Computed values

formula, space group, system, theory, longitudinal wave velocity of the polycrystalline aggregate [km s⁻¹], vt (polycrystal) [km s⁻¹], θD from the mean sound velocity [K], experiment
Ca6As2PI3, C2/m, -, PBEsol, 4.113, 2.400, 256.6, -
CaCl2, "Fm-3m, no. 225", -, PET-OMAD-S+D3(BJ) (machine-learned potential), 5.011, 2.426, 284.0, -
AlN, -, under biaxial strain of +2% in the (0001) plane, PBEsol, 10.26, 6.062, 906.3, "unstrained AlN (P63mc): Debye temperature = 1150 K (298 K); unstrained AlN (wurtzite, P63mc): longitudinal speed of sound = 10127 m/s, or 10.127 km/s, transverse speed of sound = 6333 m/s"
GaAs, -, under biaxial strain of -3% in the (001) plane, PBEsol, 5.039, 2.815, 333.3, "unstrained GaAs (F-43m): longitudinal speed of sound = 5.24 km/s, transverse speed of sound = 3.35 km/s (single crystal, 300 K, piezoelectrically active shear mode), Debye temperature = 344 K (0 K)"
In4Sb3P, P-43m, -, PBEsol, 3.717, 1.982, 207.2, -
MgO, -, -, PET-OMAD-S (machine-learned potential), 9.657, 5.963, 928.4, "longitudinal speed of sound = 9.709 km/s (rock salt, 293 K, Hill average of single-crystal constants, resonance), transverse speed of sound = 6.051 km/s (rock salt, 298 K, Hill average from single-crystal constants, ultrasonic pulse), Debye temperature = 946 K (limit as T approaches 0 K)"
Nb4Fe3RuSb4, "P-43m, no. 215", -, PBEsol, 5.738, 3.026, 387.5, -
NiSbS, "P213, no. 198", -, PET-OMAD-S (machine-learned potential), 5.145, 2.884, 373.3, "Debye temperature = 310 K (calorimetric, low-temperature heat capacity)"